Compound	Space group	System	Method	Remark	Result	experiment
TlSbO₃	R3̄, no. 148	-	PBEsol	-	density 6.995 g/cm³; mean distance to the nearest neighbour 2.115 Å; lattice constant a 5.356 Å; lattice constant c 21.45 Å; mean distance from the Tl site to its 6 nearest neighbours 3.080 Å	a = 5.315, c = 21.514 Å (powder, X-ray diffraction)
Al2Cu	P-3m1	-2% biaxial strain in the (0001) plane	PBEsol	without LO-TO splitting	highest zone-center phonon frequency 349 cm-1	-
B2 VMn	-	-	PBEsol	-	elastic constant C44 93.87 GPa; Poisson's ratio (Hill average) 0.292; longitudinal speed of sound in a polycrystal 7.525 km/s; transverse speed of sound in a polycrystal 4.075 km/s; elastic Debye temperature 601.3 K	-
In₃GaTe₄	I422, no. 97	+1% (001) biaxial strain	MACE-MPA-0 (machine-learned potential)	-	volume 33.0 Å³/atom	-
Sr2ScNbO6	I4/m	-	PBEsol	doubtful	mean electron effective mass 0.76 m_e	-
WTiV₂O₈	Pm, no. 6	+1.8% [010]/[001] shear strain	r2SCAN	-	net magnetic moment 0.28 μB/atom	-
PbSiGe₂	P1, no. 1	P1 configuration, 58% heteroatomic pairs	PBEsol	doubtful: it includes the strain energy of another functional's geometry	energy relative to the Cm order 19.97 meV/atom	-
KNaSbNbO₆	F4̄3m, no. 216	+3% (110) biaxial strain	GW (G₀W₀@PBE)	-	calculated smallest direct gap 3.215 eV	-
Zn₃SSe₂	I4̄m2, no. 119	-	PBE	-	elastic constant C33 84.44 GPa; elastic constant C44 38.75 GPa; Poisson's ratio (Hill average) 0.295; longitudinal speed of sound in a polycrystal 4.574 km/s; transverse speed of sound in a polycrystal 2.464 km/s; elastic Debye temperature 289.8 K	-
zinc-blende HfC	F4̄3m, no. 216	under 8 GPa	HSE06@PBE	-	calculated smallest direct gap 0.759 eV	-
V2HfTa2C5	Immm	-	AM05	doubtful: the k-mesh, or the interpolation on it, may be too coarse	density of states within about 0.2 eV of the Fermi level 0.378 states/eV per atom	-
Cr2F3Cl3	-	sheet	PBE	-	largest spin moment on one atom 3.041 μB	-
PbHgSSe	R3m, no. 160	under 1 GPa	rev-vdW-DF2	-	volume 31.3 Å³/atom	-
Ca₂In₂O₅	Pmm2, no. 25	-	HSE06	-	calculated smallest direct gap 2.817 eV	-
δ-NbNi₃	-	+0.75% (001) biaxial strain	PET-MAD-S 1.6 (machine-learned potential)	-	volume 12.2 Å³/atom	unstrained NbNi3 (Pmmn): volume 12.32 Å³/atom (diffraction)
ZnS	P6₃mc, no. 186	-0.8% (0001) biaxial strain	Stillinger-Weber (force field)	-	volume 19.6 Å³/atom	unstrained ZnS (8-layer polytype, P63mc): volume 19.71 Å³/atom (diffraction)
MgZnO₂	R3̄m, no. 166	-2% (0001) biaxial strain	PBE	-	strain normal to the (0001) plane 1.159 %	-
K₂BrI	P4/mmm, no. 123	-	RPBE	-	mean electron effective mass 0.36 m_e	-
VFe2Al	Fm-3m	-	SevenNet-l3i5 (machine-learned potential)	-	lowest optical phonon at the zone centre (negative if imaginary) 206.2 cm⁻¹	-
Ge4SSe2Te	Pm	-2% biaxial strain in the (001) plane	rev-vdW-DF2	-	energy relative to the unstrained cell 6.123 meV/atom; mean in-plane stress, positive in tension -2.012 GPa	-
Ba₂ZrTiO₆	P4/mmm, no. 123	-4.5% (001) biaxial strain	PET-OMat-S (machine-learned potential)	-	volume 13.4 Å³/atom	-
Si₃C₂Ge	P3m1, no. 156	-	PET-OMat-S (machine-learned potential)	-	elastic constant C44 43.56 GPa; Poisson's ratio (Hill average) 0.324; Vickers hardness (empirical estimate) 8.031 GPa; longitudinal speed of sound in a polycrystal 7.332 km/s; transverse speed of sound in a polycrystal 3.740 km/s; elastic Debye temperature 528.3 K	-
GeSe	-	nanosheet, isotropic in-plane strain of -1.5%	LDA	-	lowest optical phonon at the zone centre (negative if imaginary) 69.63 cm⁻¹	-
Zn₄S₃O	P3m1, no. 156	-1% (0001) biaxial strain	PBEsol	-	strain normal to the (0001) plane 0.736 %	-
Mg2AsI	R3m	-	PBE+D3(BJ)	-	formation energy -0.65 eV/atom	-
TaNbO₅	Pmc2₁, no. 26	+2.4% (010) biaxial strain	PBEsol	doubtful	lattice constant b 5.692 Å; strain normal to the (010) plane 0.146 %	-
SnSi₆C₇	R3m, no. 160	-	PET-MAD-S 1.6+D3(BJ) (machine-learned potential)	-	elastic constant C44 129.7 GPa	-
Ba₂ZnBiSb	Ima2, no. 46	+1.2% (100) biaxial strain	PBE	-	energy relative to the unstrained cell 2.132 meV/atom; mean in-plane stress, positive in tension 0.764 GPa	-
HfPtSi	Pnma	-1% biaxial strain in the (001) plane	PBEsol	-	volume 15.6 Å³/atom	unstrained HfPtSi (Pnma): volume 15.91 Å³/atom (diffraction)
W₃MoS₂Se₆	P3m1, no. 156	ε_[112̄0] = +1.2%, uniaxial	HSE06@PBE	-	calculated band gap 1.06 eV	-
Ge₄Si	Imma, no. 74	-3% (010) biaxial strain	PBEsol	-	longest distance from Ge to its first shell of neighbours 2.432 Å; strain normal to the (010) plane 1.760 %	-
NaYBi₆	P4/mmm, no. 123	[001] axis strained by +2.25%, remaining dimensions unchanged	PBEsol	-	density of states within about 0.2 eV of the Fermi level 0.491 states/eV per atom; energy relative to the unstrained cell 2.372 meV/atom; uniaxial stress, positive in tension 1.375 GPa	-